1. PuSb (P63/mmc): TM volume 30.2 Å³/atom [observed: PuSb (Fm-3m): volume = 30.39 Å³/atom (diffraction)]
2. C4 Cr1 Si1 Ti2 (P3m1): r²SCAN volume 11.9 Å³/atom
3. Ag1 Ni1 Sn6 (R-3): GGA-PBEsol volume 23.5 Å³/atom
4. Al1 Ga1 O3 (R3c): MACE-MPA-0 (machine-learned potential) volume 9.3 Å³/atom